Task: estimate the r2SCAN+D3(BJ) result for LiCaZn4Ga2Al2 (C222, #21) (remark: doubtful: the cell and its end members may not have kept one structure).
Answer: CaZn2GaAl–LiZn2GaAl mixing energy (I-4m2 endmembers as reference) 5.063 meV atom⁻¹

Task: estimate the GGA-PBEsol result for rock-salt SnAs (Fm-3m, #225) (at 2 GPa).
Answer: elastic constant C44 22.68 GPa, ν (Hill average) 0.304, longitudinal sound velocity v_l (polycrystalline) 4.341 km/s, polycrystalline transverse sound velocity 2.302 km/s and Debye temperature derived from elastic moduli 270.4 K
In experiments on SnAs (Fm-3m) at ambient pressure, the Debye temperature is 235 K (calorimetric).

Task: estimate the PBEsol+DMFT result for RhNbO4 (Cmmm, #65).
Answer: largest long-lived d-shell local moment in the paramagnetic state 0.046 Bohr magnetons and largest equal-time local magnetic moment of any d shell 1.326 Bohr magnetons

Q: What does DFT-LDA give for CaMg2Bi2 (P-3m1) (at 2 GPa)?
A: The calculated band gap E_g is 0.61 eV.

Q: What does DFT-LDA give for ordered chalcopyrite ZnSnP2 (+0.8% biaxial strain in the (100) plane)?
A: The calculated direct gap E_g,dir is 0.584 eV.
As measured, unstrained ZnSnP2 (I-42d) has a band gap of 1.68 eV.

Task: estimate the GGA-PBEsol result for BaCaZnAs2 (Cmc21).
Answer: E_f -1.01 eV atom⁻¹

Task: estimate the GGA-PBEsol result for Mg2Hf2AsP3 (Pm, #6) (at 6 GPa).
Answer: N(E) within ~0.2 eV of E_F 0.184 states/eV per atom

Q: What does optB88-vdW give for Ba6ZrSe5S3 (Fmm2, #42)?
A: The E_f is -2.09 eV atom⁻¹.

Q: What does r2SCAN+rVV10 give for Ti2Ru (I4/mmm, #139)?
A: The atomic volume is 15.1 Å³ per atom.

Q: What does HSE give for NbRu2Al (Fm-3m, #225) (+1.5% biaxial strain in the (001) plane, other dimensions held) (remark: doubtful)?
A: The calculated band gap E_g is 0.29 eV.

Q: What does rVV10 give for Hg3Sb2Cl2 (P-1, #2)?
A: The E_f is -0.31 eV atom⁻¹.

Q: What does GGA-PBEsol give for BaYZn2Ge2 (P-3m1, #164)?
A: The electrical resistivity at 300 K is 66.7 micro-ohm cm.